First-principles data

We ran PBE on cubic CaLaTl2 (Fm-3m) and found that its net moment is 0.00 μB per atom.
We ran r2SCAN on Ag3RhNb2S6 (R-3m) and found that its energy of formation is -0.77 eV per atom.
When orthorhombic B2Ru2Th (Fddd) is calculated with r2SCAN, the net moment is 0.00 μB per atom.
We ran r²SCAN+rVV10 on monoclinic AsPRu (P2/m) (remark: without LO-TO splitting) and found that its top optical phonon is 449 cm⁻¹.
When Te6O11Cl2 (Cmcm) is calculated with HSE06, the computed band gap is 4.14 eV.
We ran r2SCAN on monoclinic O4PbW (P2/c) and found that its mean electron mass is 1.81 electron masses.
We ran r²SCAN, of the electrons alone, at long wavelengths on cubic BaF3Li (Pm-3m) and found that its refractive index is 1.582 and its birefringence is 0.000. In the lab, BaF3Li (Pm-3m) shows a refractive index of 1.544 (powder, at 589 nm, grain immersion).
We ran r2SCAN on hexagonal Au2Th (P6/mmm) and found that its volume is 22.7 Å³ per atom. In experiments on it, the volume is 22.25 Å³/atom (diffraction).
When spinel In2MgSe4 is calculated with r²SCAN+rVV10, the computed least direct gap is 1.51 eV.
We ran r2SCAN on orthorhombic Ga2IrY (Cmcm) and found that its volume is 18.3 Å³ per atom.
We ran r²SCAN with independent particles and vdW-DF-cx's gap, at long wavelengths on orthorhombic BaHgS2 (Cmc2_1) and found that its long-wave birefringence by independent particles is 0.078 and its long-wave refractive index by independent particles is 2.75.
We ran r2SCAN on monoclinic La3NOS2 (C2/m) and found that its electronic permittivity is 5.59, its lowest optical vibration at Γ is 63 cm⁻¹ and its highest vibration at Γ, with the longitudinal shift is 600 cm⁻¹.
When tetragonal AcN2Os (P4/mmm) is calculated with PBEsol, the volume is 14.9 Å³ per atom.
We ran r2SCAN on cubic Cl6ScTl3 (Fm-3m) and found that its net moment is 0.00 μB per atom.
We ran r²SCAN+rVV10 on Na4Te3 (R-3m) and found that its density is 3.51 g/cm³, its energy above competing phases is 31 meV/atom and its cohesive energy is 2.65 eV/atom.
We ran LDA on tetragonal AlKS4Si (I-4) and found that its computed band gap is 3.41 eV.